First-principles data

DFT (PBEsol) run on Sc2OsPd (#123), in the unit cell of Sc2OsNi finished: bulk modulus = 194 GPa
PBE0 run on C16H4Cl4N4 (#2), +1% biaxial strain parallel to (001), zero out-of-plane strain finished: theoretical minimum direct energy gap = 3.040 eV
r2SCAN meta-GGA run on RbKNaCuF6 (#216) finished: largest single-site spin moment (m_max) = 1.159 μB
PBEsol+D3(BJ) run on BaCdAsF (#129) finished: reciprocal of the direction-averaged inverse hole effective mass = 0.349 m0
r2SCAN meta-GGA run on Cr4CoGaS8 (#216) finished: largest single-site spin moment (m_max) = 2.952 μB
rVV10 run on Nb2WVS8 (#25) finished: density of states N(E) averaged over approximately E_F ± 0.4 eV = 0.467 states/eV per atom, largest single-site spin moment (m_max) = 1.015 μB
r2SCAN meta-GGA run on Co9B2Ge4 (#121) finished: cell length a = 8.667 angstrom, lattice parameter c = 4.267 angstrom, ρ = 8.728 g/cm³, mean distance to the closest neighbouring atom = 2.171 angstrom, minimum distance from B to its nearest neighbors = 2.118 angstrom, longest B–neighbour distance in the first coordination sphere = 2.151 angstrom
vdW-DF-C09 run on YGaO3 (#221) finished: reciprocal of the direction-averaged inverse hole effective mass = 0.768 m0, isotropic shear modulus μ (Hill approximation) = 109.8 GPa, E_VRH = 277.1 GPa, C11 = 358.2 GPa, C12 = 112.0 GPa
OFR2 run on AgIn8 (#139) finished: density of states N(E) averaged over approximately E_F ± 0.2 eV = 0.452 states/eV per atom
DFT (PBEsol) run on SrPb5Te6 (#12), ε_biax = -1.5% in the (001) plane (remark: doubtful) finished: reciprocal of the direction-averaged inverse hole effective mass = 0.188 m0
HSE03+SOC run on In8AlGaP6Sb4 (#5), +4.5% [100]/[010] shear strain finished: theoretical minimum direct energy gap = 0.334 eV
DFT (PBEsol) run on NbPt (P2/m) finished: V/N = 15.8 Å³ per atom
r2SCAN meta-GGA run on Ge6Se5Te (#12), uniaxial [010] strain of +1% finished: V/N = 23.7 Å³ per atom
TASK run on GaB2N2As (#42), in the unit cell of AlB2N2As finished: CBM effective mass = 0.30 m0
HSE12s run on Li10GeP2S12 (#105) finished: CBM effective mass = 0.45 m0
DFT (PBEsol) run on NaFe2Sb2 (#139), uniaxial [100] strain of +1.6% finished: net spin moment = 0.81 μB per atom
r2SCAN meta-GGA run on HfTa2Rh3Zn6 (#35) finished: density of states N(E) averaged over approximately E_F ± 0.4 eV = 0.450 states/eV per atom
HSE06 hybrid DFT run on calcium ferrite-type CaAl2O4, +3% biaxial strain parallel to (001), zero out-of-plane strain finished: theoretical VBM–CBM gap = 6.78 eV
DFT (PBEsol) run on Hf2MnSe4 (#12), in the unit cell of Hf2MnS4 finished: net spin moment = 0.45 μB per atom
PET-OMat-S (machine-learned potential) run on SmS2 (#14) finished: ΔH_f = -1.75 eV per atom
DFT (PBEsol) run on Ca6HfS8 (#225), uniaxial [111] strain of +3% finished: V/N = 23.7 Å³ per atom
r2SCAN+D3(BJ) run on C6H6N2OSe2 (#4) (remark: doubtful) finished: reciprocal of the direction-averaged inverse hole effective mass = 2.499 m0
PET-OMat-S (machine-learned potential) run on VSi (#225) finished: V/N = 14.6 Å³ per atom
HSE06 hybrid DFT run on Li3Mg (Fm-3m) finished: V/N = 20.4 Å³ per atom
HSE06 hybrid DFT run on Cd3Zn5Te8 (R3m), at 6 GPa finished: theoretical minimum direct energy gap = 2.000 eV
HISS+SOC run on Ti6Ga2S (#225) (remark: doubtful: the gap is so narrow that the bands may be crossed or inverted) finished: theoretical minimum direct energy gap = 0.028 eV
r2SCAN+rVV10 run on CuNCO (#8) (remark: doubtful) finished: cell length a = 6.358 angstrom
r2SCAN+D3(BJ) run on C14H10P4 (#2) finished: ρ = 1.517 g/cm³, mean distance to the closest neighbouring atom = 1.222 angstrom, cell length a = 7.011 angstrom, b = 7.253 angstrom, lattice parameter c = 7.310 angstrom, average P-site bond length (2 nearest neighbors) = 1.916 angstrom
HSEsol run on AlOCl, nanosheet, in the unit cell of VOCl finished: electron affinity (EA) = 2.39 eV
r2SCAN meta-GGA run on CaMn2Sb2 (#164), ε_biax = +3% in the (0001) plane (remark: not the ground state) finished: density of states N(E) averaged over approximately E_F ± 0.2 eV = 0.544 states/eV per atom, spin polarization ratio near the Fermi energy = -13.11 %, largest single-site spin moment (m_max) = 4.073 μB [measured: CaMn2Sb2 (P-3m1): ordered moment = 3.38 μB (for Mn, by neutron diffraction, on a powder, where another study found 2.8 μB)]
DFT (PBEsol) run on Zr2MoGe2 (#127), ε_biax = +2% in the (100) plane finished: V/N = 17.8 Å³ per atom
HSEsol+SOC run on Ta2Mn (#139) finished: density of states N(E) averaged over approximately E_F ± 0.2 eV = 0.255 states/eV per atom, mean Fermi velocity ⟨v_F⟩ = 7.598 10⁵ m/s